Calculated properties

[DFT (PBEsol)] MgZnO2 in Pna21, (100) surface, 14.1 Å film: theoretical band gap Eg = 1.86 eV [expt.: MgZnO2 (alloy, P63mc): band gap = 4.5 eV (film)]
[hybrid DFT (HSE06)] gallium oxide (GaO) in Immm, (010) facet, 9.9 Å film: theoretical band gap Eg = 3.15 eV
[hybrid DFT (HSE06)] Hf5TaFe4 intermetallic in P4/mmm, (101) facet, 9.2 Å film: theoretical band gap Eg = 0.00 eV
[r²SCAN+rVV10] Pd2Ni2AgIn5 intermetallic in P3m1, (11-20) facet, 4.4 Å film: theoretical band gap Eg = 0.00 eV
[HISS] Co (0001) surface in P6/mmm, 5.6 Å film: theoretical band gap Eg = 0.00 eV [expt.: bulk Co (P63/mmc): band gap = 0 eV (a metal, no gap)]
[HISS] PtNi2Cu3 intermetallic in P-6m2: theoretical band gap Eg = 0.00 eV
[HSE06+D3] Sb6SSe3Te5 in Cm, sheet, 1 layer: theoretical band gap Eg = 1.08 eV
[hybrid DFT (HSE06)] strontium iron boride (SrFeB) in P4/nmm, (100) facet, 7.4 Å film: theoretical band gap Eg = 0.00 eV